First-principles data

r2SCAN meta-GGA run on Cu₂SiS₂Te (space group Imm2), at 8 GPa finished: theoretical band gap = 0.89 eV
DFT (PBEsol) run on TiNbGaC (space group P3̄m1) finished: bulk modulus = 168 GPa
HSE06 hybrid DFT run on NaRbTe (space group F4̄3m) finished: formation energy = -1.00 eV per atom
DFT (PBEsol) run on VCuGa₂ (space group P4/mmm) finished: volume = 13.2 Å³ per atom
DD-PBE0+SOC run on In₃Ga₂Al₂Sb₇ (space group I4̄m2) finished: theoretical band gap = 0.18 eV
PET-OMAD-S (machine-learned potential) run on BaAlGaTe₄ (space group P4̄2m) finished: formation energy = -0.81 eV per atom
HSE06 hybrid DFT run on RaAlInTe4 (space group I222), +2.4% uniaxial strain along [100] finished: theoretical smallest direct gap = 2.234 eV, energy relative to the unstrained cell = 3.213 meV/atom, uniaxial stress, positive in tension = 1.109 GPa
r²SCAN-L run on Sr4GeTeI2 (space group P2/m), +3% uniaxial strain along [100], other dimensions held finished: energy relative to the unstrained cell = 4.261 meV/atom, uniaxial stress, positive in tension = 1.343 GPa
r2SCAN meta-GGA run on Mg₂AgInSe₄ (space group I4̄2m), at 3 GPa finished: theoretical smallest direct gap = 1.854 eV
HSE06 hybrid DFT run on Ca4SSe3 (space group P4/mmm) finished: theoretical band gap = 3.09 eV
optPBE-vdW run on TaWRu₄Pt₂ (space group I4/mmm) finished: theoretical band gap = 0.00 eV
DFT (PBEsol) run on Mg₄GeSe₅ (space group I4/m) finished: lowest optical phonon at the zone centre (negative if imaginary) = 74.33 cm⁻¹, mean electronic relative permittivity = 11.10, long-wavelength refractive index (mean over directions) = 3.332
CHGNet 0.3.0+D3(BJ) (machine-learned potential) run on AlSiCN (space group P3m1) finished: volume = 10.3 Å³ per atom
DFT (PBEsol) run on W₃MoC₂Si₂ (space group P3m1) finished: elastic constant C33 = 379.3 GPa, elastic constant C44 = 136.0 GPa, Poisson's ratio (Hill average) = 0.335, longitudinal speed of sound in a polycrystal = 5.676 km/s, transverse speed of sound in a polycrystal = 2.830 km/s, elastic Debye temperature = 405.6 K
optB86b-vdW run on ScNb₂Si (space group P4/mmm) finished: volume = 17.2 Å³ per atom
r2SCAN meta-GGA run on Li₇O₂Cl₃ (space group I4/mmm), at 1.5 GPa (remark: without LO-TO splitting) finished: highest zone-center phonon = 620 cm⁻¹
PET-OMat-S+D3(BJ) (machine-learned potential) run on SrZnAsI (space group R-3m) finished: bulk modulus = 28 GPa
MS0 run on HfSnS3Se (space group Pm), on the lattice of TiSnS3Se (remark: doubtful: the gap is so narrow that the bands may be crossed or inverted) finished: theoretical band gap = 0.10 eV
DD-r²SCANH run on Ca₃AlO₄F (space group I4/mcm) finished: theoretical smallest direct gap = 8.659 eV
DFT (PBEsol) run on MnFe₂Si₃ (space group Cmmm), on the lattice of MnFe2Ge3 (remark: without LO-TO splitting) finished: highest zone-center phonon = 380 cm⁻¹
DFT (PBEsol) run on ZrPdAuSn (space group F4̄3m) finished: volume = 18.4 Å³ per atom
SCAN0 run on wurtzite InAs (space group P63mc), +1.6% uniaxial strain along [0001] finished: theoretical smallest direct gap = 1.193 eV; vs experimental value: InAs (wurtzite, P63mc): band gap = 0.48 eV (nanostructure, 10 K, polarized photocurrent spectroscopy)
HSE06 hybrid DFT run on YPd₃Ga₄ (space group P4/mmm) finished: volume = 18.2 Å³ per atom
DFT (PBEsol) run on Ag₂Ni₅ (space group I4/mmm) finished: elastic constant C13 = 160.0 GPa, elastic constant C33 = 207.6 GPa, elastic constant C44 = 86.69 GPa, largest spin moment on one atom = 0.636 μB, Poisson's ratio (Hill average) = 0.345, longitudinal speed of sound in a polycrystal = 5.148 km/s
r2SCAN meta-GGA run on Ta3Cr (space group Immm), on the lattice of V3Cr (remark: without LO-TO splitting) finished: highest zone-center phonon = 363 cm⁻¹
HSE06 hybrid DFT run on Sn₂Mn₂S₃Te (space group Pm) finished: formation energy = -0.62 eV per atom
HSE06 hybrid DFT run on TiSiC₂ (space group P3m1), at 3 GPa finished: theoretical band gap = 1.70 eV
DFT-LDA run on In₂Al₂PAs₃ (space group P3m1) finished: volume = 24.1 Å³ per atom
r²SCAN+SOC run on Ti₆Cd₂Cu (space group Fmmm) finished: density of states within about 0.4 eV of the Fermi level = 0.788 states/eV per atom
r2SCAN meta-GGA run on Sc₂RuIr (space group Cmmm) finished: lattice constant a = 6.398 Å, lattice constant b = 6.399 Å, lattice constant c = 3.200 Å, density = 9.713 g/cm³, mean distance to the nearest neighbour = 2.771 Å, mean distance from Ru to its 8 nearest neighbours = 2.771 Å
evGW0@r²SCAN run on SnHg₂ZnTe₄ (space group P3m1) (remark: doubtful) finished: theoretical band gap = 0.56 eV
B1WC run on BaSrZnAs₂ (space group Cmc2₁) finished: theoretical band gap = 1.11 eV